DFT results

| Compound | Space group | System | Method | Result | experiment |
|---|---|---|---|---|---|
| δ-TiCu | P4/mmm | - | DFT (PBEsol) | unit cell dimension a 2.688 angstrom; length of lattice vector c 3.787 angstrom; calculated density 6.763 g/cc; ⟨d_NN⟩ 2.683 angstrom; shortest Ti–X distance (X in the first shell) 2.683 angstrom; first-shell Ti bond distance (max.) 2.688 angstrom | a = 3.14, c = 2.856 Å (δ, L1_0); TiCu (amorphous): density = 6.25 g/cm³ |
| Sc2In3AlN6 | P2/m | - | DFT (PBE) | unit cell dimension a 5.585 angstrom; b-axis length 3.220 angstrom; length of lattice vector c 7.883 angstrom; calculated density 6.388 g/cc; ⟨d_NN⟩ 2.220 angstrom; β (conventional cell) 90.23 deg | - |
| ZrFe4Sb2 | P42/mnm | - | DFT (PBE) | unit cell dimension a 7.247 angstrom; length of lattice vector c 4.268 angstrom | - |
| Fe2RbP6O18 | #2 | - | PBE+U | unit cell dimension a 5.214 angstrom; b-axis length 8.831 angstrom; length of lattice vector c 9.407 angstrom | - |
| PtSnS4 | #156 | - | PBE+D3(BJ) | unit cell dimension a 3.610 angstrom; length of lattice vector c 10.92 angstrom; calculated density 5.954 g/cc; ⟨d_NN⟩ 2.484 angstrom; shortest S–X distance (X in the first shell) 2.401 angstrom; first-shell S bond distance (max.) 2.568 angstrom | - |
| AlB5N6 | #189 | - | PBE+D3(BJ) | unit cell dimension a 4.527 angstrom; length of lattice vector c 6.555 angstrom; calculated density 2.357 g/cc; ⟨d_NN⟩ 1.486 angstrom | - |
| silver(I) selenide | #19 | +1.5% biaxial strain in the (001) plane | r2SCAN meta-GGA | unit cell dimension a 4.516 angstrom; b-axis length 7.174 angstrom; length of lattice vector c 7.482 angstrom; calculated density 8.075 g/cc; ⟨d_NN⟩ 2.663 angstrom; shortest Ag–X distance (X in the first shell) 2.657 angstrom | Ag2Se (P212121): a = 4.333, b = 7.062, c = 7.764 Å (diffraction, on the paper's own axes); unstrained Ag2Se (α, orthorhombic, P212121): density = 8.25 g/cm³ (pycnometric) |
| Zr5CN4 | #12 | +2% biaxial strain in the (100) plane | r2SCAN meta-GGA | unit cell dimension a 10.75 angstrom; b-axis length 3.331 angstrom; length of lattice vector c 8.150 angstrom; calculated density 6.896 g/cc; ⟨d_NN⟩ 2.293 angstrom; shortest C–X distance (X in the first shell) 2.274 angstrom | - |
| 27R-silicon carbide | #160 | - | DFT (PBEsol) | unit cell dimension a 3.078 angstrom; length of lattice vector c 67.99 angstrom; calculated density 3.223 g/cc; ⟨d_NN⟩ 1.884 angstrom; shortest Si–X distance (X in the first shell) 1.883 angstrom; first-shell Si bond distance (max.) 1.894 angstrom | a = 3.073, c = 67.86 Å (27R), density = 3.21 g/cm³ (27R) |
| In2Ni9Ho | #127 | - | DFT (PBE) | unit cell dimension a 8.213 angstrom; length of lattice vector c 4.825 angstrom | a = 8.197, c = 4.81 Å (YNi9In2 type) |
| Ga2B2N3P | #25 | at 6 GPa | PBE+D3(BJ) | unit cell dimension a 2.629 angstrom; b-axis length 2.836 angstrom; length of lattice vector c 11.06 angstrom; calculated density 4.712 g/cc; ⟨d_NN⟩ 1.732 angstrom; shortest Ga–X distance (X in the first shell) 1.841 angstrom | - |
| VInP2Br2 | #187 | -2% uniaxial strain along [1-100] | PBE+D3(BJ) | unit cell dimension a 3.623 angstrom; length of lattice vector c 11.76 angstrom; calculated density 4.739 g/cc; ⟨d_NN⟩ 2.597 angstrom; shortest V–X distance (X in the first shell) 2.379 angstrom; first-shell V bond distance (max.) 2.391 angstrom | - |
| Al4P3As | Pm | +0.75% biaxial strain in the (100) plane | DFT (PBEsol) | unit cell dimension a 9.539 angstrom; b-axis length 3.935 angstrom; length of lattice vector c 9.636 angstrom; calculated density 2.693 g/cc; ⟨d_NN⟩ 2.385 angstrom; shortest Al–X distance (X in the first shell) 2.368 angstrom | - |
| Ni2CoSi6 | #71 | -2% uniaxial strain along [010] | r2SCAN meta-GGA | unit cell dimension a 3.808 angstrom; b-axis length 5.227 angstrom; length of lattice vector c 11.43 angstrom; calculated density 5.035 g/cc; ⟨d_NN⟩ 2.298 angstrom; shortest Co–X distance (X in the first shell) 2.289 angstrom | - |
| ZrHf2Se5Te | #8 | -3% biaxial strain in the (100) plane | PBE+D3(BJ) | unit cell dimension a 14.27 angstrom; b-axis length 3.632 angstrom; length of lattice vector c 8.716 angstrom; calculated density 7.380 g/cc; ⟨d_NN⟩ 2.665 angstrom; shortest Se–X distance (X in the first shell) 2.616 angstrom | - |
| ordered PbZr0.5Ti0.5O3 | #25 | - | DFT (PBEsol) | unit cell dimension a 4.008 angstrom; b-axis length 7.934 angstrom; length of lattice vector c 4.274 angstrom; calculated density 7.937 g/cc; ⟨d_NN⟩ 2.033 angstrom; closest interatomic contact involving lead 2.469 angstrom | - |